Simulation summary

| Crystal | Space group | System | Functional | Volume [A^3/atom] | lab value |
|---|---|---|---|---|---|
| NaAu2AlF6 | #148 | - | MS-B86bl | 14.0 | - |
| RbBr2 | #139 | - | B1WC | 40.8 | - |
| BeZn4S2Se3 | #160 | - | HSE | 20.7 | - |
| NbSiAs | #129 | -1% equibiaxial strain in (110) | SG4 | 15.5 | unstrained NbSiAs (P4/nmm): volume 16.04 Å³/atom (diffraction) |
| TeO2 (tellurium dioxide) | #43 | +2% uniaxial strain parallel to [010] | HSE | 16.3 | unstrained TeO2 (P41212): volume 14.66 Å³/atom (diffraction) |
| SnNi3Ge2 | #191 | - | PET-OMat-S (machine-learned potential) | 15.2 | - |
| CsK4CuO2Se | #123 | +0.75% uniaxial strain parallel to [001] | GGA-PBEsol | 28.5 | - |
| PbGeTe4 | #97 | +0.5% equibiaxial strain in (001) | GGA-PBEsol | 29.8 | - |